First-principles data

VO$_2$ (Pbca)
functional: DFT (PBEsol)
V/N: 10.0 Å^3/atom
expt.: VO2 (P21/c): volume 9.79 Å³/atom (diffraction)

CuSbTe (P2$_1$3), Se substitutional on Te (SeTe), 1 of 8 replaced
functional: r2SCAN meta-GGA
D(E) averaged from about 0.4 eV below to about 0.4 eV above E$_F$: 0.493 states/eV per atom

FeCo$_4$(110) slab (I4/m), thickness t = 13.2 Å
functional: EAM (force field)
surface formation energy: 2.22 J/m^2

Co2AlSi2 (P-3m1), Ni substituting for Co, 1 in 18
functional: optB86b-vdW
D(E) averaged from about 0.4 eV below to about 0.4 eV above E$_F$: 0.306 states/eV per atom

YLuS$_3$(110) slab (Cmcm), thickness t = 10.7 Å
functional: HSE06 hybrid DFT
EA: 4.12 eV

MgZr$_2$Al (P4/mmm), neutral missing Al atom (VAl), 36-site supercell, all Δμ = 0 relative to the elemental phases
functional: r2SCAN+SOC
remark: doubtful: it includes the strain energy of another functional's geometry
defect formation enthalpy ΔH$_f$: 3.29 eV

Sr$_2$Bi$_3$ (Pnna), neutral interstitial O atom (O$_\text{i}$), cell size N$_{atoms}$ = 40
functional: r2SCAN meta-GGA
D(E) averaged from about 0.4 eV below to about 0.4 eV above E$_F$: 0.305 states/eV per atom

RbZn2BO3Br2 (R32), neutral Br vacancy, 36-atom cell
functional: r2SCAN0
calculated widest DOS gap near the Fermi level E$_F$: 3.293 eV
calculated energy separation between the highest filled and lowest empty states: 2.382 eV
M$_{tot}$ per cell: 1 μ_B
largest on-site spin moment: 0.117 μ_B
expt.: undoped RbZn2BO3Br2 (R32): optical gap 5.79 eV (UV absorption edge)

Mg2Au3Bi (P4/mmm), (101) surface, 6.3 Å film
functional: r2SCAN meta-GGA
surface formation energy: 0.89 J/m^2

M-GdNbO$_4$, F substitutional on O (FO) (3-fold site), 1 of 16 replaced
functional: r2SCAN meta-GGA
remark: doubtful: it includes the strain energy of another functional's geometry
substitution energy: 0.52 eV

TiGeO$_4$ (Cm), neutral interstitial H atom (H$_\text{i}$), 36-site supercell, all Δμ = 0 relative to the elemental phases
functional: SevenNet-0 (machine-learned potential)
defect formation enthalpy ΔH$_f$: -0.48 eV

WTi$_2$VC$_4$(010) slab (C2/m), thickness t = 4.5 Å
functional: DFT (PBEsol)
vacuum work function: 4.31 eV

Sr$_2$Pt$_4$Zn$_3$In (P$\bar{4}$m2), neutral missing Sr atom (VSr), 30-site supercell, all Δμ = 0 relative to the elemental phases
functional: r2SCAN+SOC
remark: doubtful: it includes the strain energy of another functional's geometry
defect formation enthalpy ΔH$_f$: 3.85 eV

LiSn$_2$BiSe$_4$ (P2/m), neutral Bi on the Sn site (BiSn) (site 1 of 2), 32-site supercell, all Δμ = 0 relative to the elemental phases
functional: DFT (PBEsol)
defect formation enthalpy ΔH$_f$: 0.54 eV

cubic BaZrO$_3$ (Pm$\bar{3}$m), Ti substitutional on Zr (TiZr), 1 of 8 replaced
functional: DFT (PBEsol)
calculated widest DOS gap near the Fermi level E$_F$: 2.702 eV
calculated energy separation between the highest filled and lowest empty states: 2.702 eV
expt.: undoped BaZrO3 (cubic perovskite, Pm-3m): band gap 5.3 eV

Fe$_2$CoSn$_3$ (Cmmm)
functional: HSE06 hybrid DFT
total magnetic moment per atom: 1.26 Bohr magnetons per atom

FePtMn$_3$Ni$_3$ (Pm)
functional: DFT (PBEsol)
remark: doubtful: the cells may differ in a second way, such as a distortion that only some of them made, so their differences needn't come from the stated change
total magnetic moment per atom: 1.59 Bohr magnetons per atom

VW(110) slab (Fd$\bar{3}$m), thickness t = 8.7 Å
functional: DFT (PBEsol)
vacuum work function: 4.86 eV

BeHg3Te4 (I-42m), (100) surface, 12.6 Å film
functional: HSE06 hybrid DFT
remark: doubtful: the cells may differ in a second way, such as a distortion that only some of them made, so their differences needn't come from the stated change
calculated direct band gap: 1.711 eV

BaAgBiSe$_3$(010) slab (P2$_1$/m), thickness t = 4.3 Å
functional: DFT (PBEsol)
surface formation energy: 0.45 J/m^2

PbSn$_2$SSe$_2$ (I4/mmm)
functional: DFT (PBEsol)
calculated energy separation between the highest filled and lowest empty states: 0.000 eV

NaO(110) slab (Cmce), thickness t = 6.4 Å
functional: DFT (PBEsol)
EA: 1.29 eV

Mg3ScZn8 (P3m1), neutral Sc-on-Zn antisite (site 4 of 4), 36-atom cell
functional: r2SCAN meta-GGA
average displacement of first-nearest-neighbor atoms away from the defect site: 0.075 Å
largest displacement of a host atom: 0.150 Å

alpha-NiMoO4 (C2/m)
functional: DD-r2SCANH
calculated widest DOS gap near the Fermi level E$_F$: 3.970 eV
calculated energy separation between the highest filled and lowest empty states: 3.970 eV
largest on-site spin moment: 1.730 μ_B
expt.: band gap 2.35 eV (monoclinic alpha-NiMoO4, powder, UV-Vis absorption), ordered moment 1.62 μB (for Ni, 1.5 K, neutron powder diffraction)